We ran DFT-PBEsol on an ultrathin sheet of TaWTe4 and found that its electronic density of states near the Fermi level (within about 0.2 eV) is 0.671 states/eV per atom. We ran DFT-PBE on Cu3Au-type PtNi3 and found that its electronic density of states near the Fermi level (within about 0.2 eV) is 1.622 states/eV per atom, its DOS spin polarization near EF is -70.59 %, its G_Hill is 91.09 GPa, its Hill-averaged Young's modulus is 237.9 GPa, its elastic modulus C11 is 281.9 GPa and its elastic modulus C12 is 165.0 GPa. We ran DFT-r2SCAN on Ti2Co3Al3 (space group P-4m2, No. 115) ((001) biaxial strain, ε = +1.5%) and found that its electronic density of states near the Fermi level (within about 0.2 eV) is 0.902 states/eV per atom. When NbC (space group P63/mmc, No. 194) is calculated with DFT-PBE, the electronic density of states near the Fermi level (within about 0.2 eV) is 0.463 states/eV per atom and the mean Fermi speed is 4.939 10⁵ m/s. When NiSi (space group Pmmn) is calculated with DFT-PBE, the electronic density of states near the Fermi level (within about 0.2 eV) is 0.292 states/eV per atom and the mean Fermi speed is 5.628 10⁵ m/s. When In3Ge (space group Fm-3m, No. 225) is calculated with PW91 (remark: doubtful), the electronic density of states near the Fermi level (within about 0.2 eV) is 0.380 states/eV per atom. When Co2Cu3Al5 (space group P4/mmm, No. 123) is calculated with DFT-r2SCAN (remark: doubtful: the k-mesh, or the interpolation on it, may be too coarse), the electronic density of states near the Fermi level (within about 0.2 eV) is 0.250 states/eV per atom and the DOS spin polarization near EF is 13.42 %. We ran r2SCAN+rVV10 on VWN2 (space group Imm2, No. 44) and found that its electronic density of states near the Fermi level (within about 0.2 eV) is 0.508 states/eV per atom and its mean Fermi speed is 3.975 10⁵ m/s. We ran optB88-vdW on Rb4WS4 (space group P-43m, No. 215) and found that its electronic density of states near the Fermi level (within about 0.2 eV) is 1.062 states/eV per atom. We ran DFT-r2SCAN on PdNi3Ge4 (space group Pm) (at 6 GPa) and found that its electronic density of states near the Fermi level (within about 0.2 eV) is 0.300 states/eV per atom. When Fe3PtNi4 (space group P4/mmm, No. 123) is calculated with DFT (LDA), the electronic density of states near the Fermi level (within about 0.2 eV) is 0.913 states/eV per atom, the DOS spin polarization near EF is -49.24 % and the largest on-site spin moment is 2.681 μ_B. We ran DFT-PBE on La3AlC (space group Pm-3m) and found that its electronic density of states near the Fermi level (within about 0.2 eV) is 0.786 states/eV per atom. We ran DFT-PBE on Fe3Co3Mg2C2 (space group P4mm, No. 99) (keeping the Fe3Co3Zn2C2 lattice) and found that its electronic density of states near the Fermi level (within about 0.2 eV) is 0.692 states/eV per atom, its DOS spin polarization near EF is -58.86 % and its largest on-site spin moment is 1.331 μ_B. We ran DFT (LDA) on TaRu3 (space group Pm-3m, No. 221) and found that its electronic density of states near the Fermi level (within about 0.2 eV) is 1.154 states/eV per atom and its mean Fermi speed is 4.685 10⁵ m/s. When TaMoCo2 (space group Cmmm, No. 65) is calculated with AM05, the electronic density of states near the Fermi level (within about 0.2 eV) is 0.933 states/eV per atom and the mean Fermi speed is 3.943 10⁵ m/s. When β-FeB (space group Pnma, No. 62) (FM state) is calculated with DFT-r2SCAN, the electronic density of states near the Fermi level (within about 0.2 eV) is 0.575 states/eV per atom, the DOS spin polarization near EF is -41.83 % and the largest on-site spin moment is 2.046 μ_B. Experiment gives FeB (Pnma) an ordered moment of 1.1 μB (for Fe, 4 K, magnetisation).